{"compound": "lutetium bismuth titanium oxide (LuBiTi2O6)", "space_group": "P4/mmm, No. 123", "system": "under 6 GPa pressure", "method": "DFT (r2SCAN)", "cell volume per atom [Å3/atom]": 11.5}
{"compound": "4H-Ge", "experiment": "Ge (Fd-3m): volume 22.63 Å³/atom (298 K, diffraction)", "method": "GFN1-xTB (tight binding)", "cell volume per atom [Å3/atom]": 24.4}
{"compound": "ordered Ta0.5Nb1.5VN3", "space_group": "P3m1, No. 156", "system": "+0.75% (0001) biaxial strain", "method": "DFT-PBE", "cell volume per atom [Å3/atom]": 10.4}
{"compound": "TaTiN", "space_group": "P4/nmm", "system": "-0.5% biaxial strain in the (100) plane", "method": "DFT-PBE", "cell volume per atom [Å3/atom]": 12.7}